crystal & symmetry & method & result & observed \\
\hline
CeHfNO$_2$ & Pna2$_1$ & DFT-HSE06 & calculated least direct gap 3.36 eV; calculated band gap with spin-orbit coupling 3.28 eV & - \\
NaNbO$_5$Si & P2$_1$/c & DFT-HSE06 & calculated least direct gap 5.04 eV & - \\
delafossite CuGaO$_2$ & - & DFT-HSE06 & calculated least direct gap 3.88 eV; calculated band gap with spin-orbit coupling 2.49 eV & band gap 2.55 eV (powder, optical absorption); CuGaO2 (Pna21): band gap 1.47 eV (powder, diffuse reflectance absorption edge) \\
CdIn$_4$Sb$_4$Se & R3m & DFT-HSE06 & calculated least direct gap 0.32 eV; calculated band gap with spin-orbit coupling 0.06 eV & - \\
Fe$_5$MgO$_{24}$V$_6$ & P1 & r²SCAN+U & calculated least direct gap 0.52 eV & - \\
F$_6$InTa & Ia$\bar{3}$ & DFT-HSE06 & calculated least direct gap 4.63 eV & - \\
AgTa3V2O13 & R-3c & DFT-HSE06 & calculated least direct gap 3.68 eV & - \\
Ba$_3$F$_{11}$Ta & Cmcm & r²SCAN+rVV10 & calculated least direct gap 6.57 eV & - \\
AuO$_{13}$P$_5$ & Cc & DFT-HSE06 & calculated least direct gap 2.96 eV; calculated band gap with spin-orbit coupling 2.86 eV & - \\
LaBi5O9 & Cm & DFT-HSE06 & calculated least direct gap 2.13 eV; calculated band gap with spin-orbit coupling 2.06 eV & - \\
Zn3W3O8 & P63mc & DFT-HSE06 & calculated least direct gap 2.04 eV; calculated band gap with spin-orbit coupling 1.93 eV & - \\
Al$_3$CaLaS$_7$ & P2$_1$ & DFT-HSE06 & calculated least direct gap 3.80 eV; density 2.83 g/cm³; energy above competing phases 8 meV/atom & - \\
Co$_2$CuHf$_3$InSb$_2$ & P3m1 & DFT-r2SCAN & calculated least direct gap 0.50 eV & - \\
ClCrI & Pmmn & DFT-HSE06 & calculated least direct gap 3.29 eV & - \\
AsCd$_2$ClCs$_2$Te & I4mm & DFT-r2SCAN & calculated least direct gap 1.86 eV; calculated band gap with spin-orbit coupling 1.70 eV & - \\
Sb2F3 & R3 & DFT-HSE06 & calculated least direct gap 3.03 eV; calculated band gap with spin-orbit coupling 2.80 eV & - \\